DFT results

According to MACE-MPA-0+D3(BJ) (machine-learned potential), ordered Cd$_{0.5}$Zn$_{0.5}$S (space group No. 156) (+1.5% biaxial strain in the (11-20) plane) has a volume of 23 Å^3/atom.
At the revPBE+D3(BJ) level, cesium lutetium silver iodide (Cs$_2$LuAgI$_6$) (space group No. 225) shows a calculated lowest direct band-gap energy E$_{dir}$ of 2.266 eV.
According to DFT (PBEsol), palladium silicide (Pd$_3$Si$_2$) (space group No. 187) (remark: without LO-TO splitting) has a highest optical phonon frequency at Γ of 405 cm-1.
At the DFT (PBEsol) level, δ-dinickel silicide shows a density of states within about 0.4 eV of the Fermi energy of 0.418 states/eV per atom.
At the DFT-LDA level, GaMnSe$_2$Br (space group No. 10) (remark: not the ground state) shows a volume of 23 Å^3/atom.
At the DFT-LDA level, Ag3Ni3In2Sb2 (space group Pmm2) shows a volume of 18 Å^3/atom.
According to SevenNet-0+D3(BJ) (machine-learned potential), ordered HgSe$_{0.25}$Te$_{0.75}$ (space group No. 215) (-1.2% uniaxial strain along [111]) has a strain energy of -7.084 meV per atom and a stress along the uniaxial loading direction (positive for tension) of -0.062 GPa.
At the DFT (PBEsol) level, cobalt nickel silicide (CoNiSi$_4$) (space group No. 123) (+1% biaxial strain in the (001) plane) shows an ε$_⊥$ (normal to the (001) plane) of -1.104 %.
According to revTPSS, WZr$_3$Ge$_3$Si$_5$ (space group No. 3) (+2.25% shear strain between [010] and [100]) has a density of states within about 0.4 eV of the Fermi energy of 0.283 states/eV per atom.
In the lab, unstrained TiO2 (anatase, I41/amd) shows a band gap of 3.14 eV (powder, single-beam photoacoustic spectroscopy). According to rVV10, TiO$_2$ (titanium dioxide) (space group No. 137) (on the lattice of HfO2) has a calculated bandgap of 1.7 eV.
In experiments on SiC (P3m1), the volume is 10.34 Å³/atom (diffraction). At the PET-OMat-S (machine-learned potential) level, 21R-silicon carbide shows a volume of 10 Å^3/atom.
At the DFT (PBE) level, lithium silver magnesium telluride (LiAgMgTe$_2$) (space group No. 12) (remark: doubtful: it includes the strain energy of another functional's geometry) shows a ΔH$_f$ of -0.3 eV/atom.
At the HSE06@PBE level, Cs4BiNbBr12 (space group R-3m) (on the lattice of Cs4BiNbI12) shows a calculated lowest direct band-gap energy E$_{dir}$ of 2.083 eV.
According to r2SCAN meta-GGA, SnHf$_2$GeO$_8$ (space group No. 71) (remark: doubtful: it includes the strain energy of another functional's geometry) has a ΔH$_f$ of -2.8 eV/atom.
As measured, Si0.5Ge0.5 (diamond-type random alloy, Fd-3m) has a highest zone-centre phonon of 490 cm⁻¹ (film, 300 K, Raman scattering). According to GFN1-xTB (tight binding), ordered Si$_{0.5}$Ge$_{0.5}$ (space group No. 44) (-1% biaxial strain in the (001) plane) (remark: without LO-TO splitting) has a highest optical phonon frequency at Γ of 447 cm-1.
At the SevenNet-l3i5 (machine-learned potential) level, LiSbOSe (space group No. 160) shows a ΔH$_f$ of -0.8 eV/atom.
At the r2SCAN meta-GGA level, pyrite-type platinum diantimonide shows a minimum optical phonon frequency ω$_{min}$ at the Γ point (imaginary modes negative) of 79.36 cm-1.
In experiments on unstrained CuSe (hexagonal CuSe, P63/mmc), the highest zone-centre phonon is 262 cm⁻¹ (powder, micro-Raman spectroscopy). According to PBE+D3(BJ), CuSe (space group P4/nmm) (-0.8% uniaxial strain along [110]) (remark: without LO-TO splitting) has a highest optical phonon frequency at Γ of 239 cm-1.
According to PBE+D3(BJ), Bi$_4$Sb$_2$Te$_9$ (space group No. 12) (-3% uniaxial strain along [010]) has a maximum distance from Te to its first-shell neighbors of 3.231 Å and a mean transverse strain ε$_{trans}$ of 0.990 %.
At the DFT (PBE) level, PdPt$_3$GeSi$_3$ (space group No. 6) (remark: doubtful: it includes the strain energy of another functional's geometry) shows a ΔH$_f$ of -0.6 eV/atom.
Experimentally, CaTiO3 (orthorhombic perovskite, Pnma) has a smallest direct gap of 3.5 eV (Gamma-Gamma, approximate). At the HSE06 hybrid DFT level, CaTiO$_3$ (calcium titanate) (space group No. 99) shows a calculated lowest direct band-gap energy E$_{dir}$ of 4.479 eV.
At the r2SCAN meta-GGA level, Ti$_2$GeO$_6$ (space group No. 21) shows a calculated lowest direct band-gap energy E$_{dir}$ of 4.224 eV.
According to PET-OMAD-S (machine-learned potential), GeSiCSn (space group No. 160) has a ΔH$_f$ of 0.3 eV/atom.
At the DFT (PBE) level, lithium tin nitride (Li$_2$SnN$_2$) (space group No. 164) (+1% uniaxial strain along [0001]) shows a calculated bandgap of 2.0 eV.
At the DFT-LDA level, a sheet of silver copper iodide (AgCuI$_2$) shows an ionization potential of 5.1 eV.
At the PET-MAD-S 1.6 (machine-learned potential) level, AlGa$_2$As$_2$Sb (space group No. 44) (+2.25% uniaxial strain along [100], other dimensions held) shows a strain energy of 4.464 meV per atom and a stress along the uniaxial loading direction (positive for tension) of 2.518 GPa.
Experimentally, unstrained Ti3C2Si (P63/mmc) has a volume of 12.06 Å³/atom (diffraction). According to CHGNet 0.3.0 (machine-learned potential), Ti3C2Si (space group P63/mmc) (+1.6% biaxial strain in the (0001) plane) has a volume of 12 Å^3/atom.
At the DFT (PBEsol) level, tin lead sulfide (SnPbS$_2$) (space group No. 123) (+1.5% shear strain between [110] and [001]) shows a minimum optical phonon frequency ω$_{min}$ at the Γ point (imaginary modes negative) of -80.51 cm-1.
At the rigid-ion Morse (force field) level, BaCaTi2O6 (space group Pmm2) (remark: doubtful: it relaxed to a cell whose proportions differ from the given one's by over 8%) shows a volume of 12 Å^3/atom.
Experiment gives unstrained Mg2SiO4 (Fd-3m) a highest zone-centre phonon of 834 cm⁻¹ (Raman). At the MACE-MPA-0 (machine-learned potential) level, Mg$_2$SiO$_4$ (magnesium orthosilicate) (space group No. 164) (+2% uniaxial strain along [0001]) (remark: without LO-TO splitting) shows a highest optical phonon frequency at Γ of 889 cm-1.
According to PW91, a sheet of TiSeTe has a calculated bandgap of 0.2 eV.
According to DFT (PBE), Hf2AgCd (space group P4mm) (+1.5% biaxial strain in the (001) plane) (remark: doubtful: differences from other cells or methods may come from unequal k-meshes, smearings or other settings) has a minimum optical phonon frequency ω$_{min}$ at the Γ point (imaginary modes negative) of 82.20 cm-1.